Computed values

FeKOSe (Ima2, orthorhombic) was studied in DFT-r2SCAN, where its volume equals 22 Å³ per atom.
RbCu2I3 (Cmcm) was studied in r2SCAN+rVV10, where its volume equals 33 Å³ per atom.
Within r2SCAN+U+rVV10, lithium chromium oxide (Li13Cr5O18) (C2/c, monoclinic) is found to have a volume of 8 Å³ per atom.
When LiSi (I41/a) is measured, the volume is 15.70 Å³/atom (293 K, diffraction). Within DFT-PBE, lithium silicide (LiSi) (I41/a, tetragonal) is found to have a volume of 16 Å³ per atom.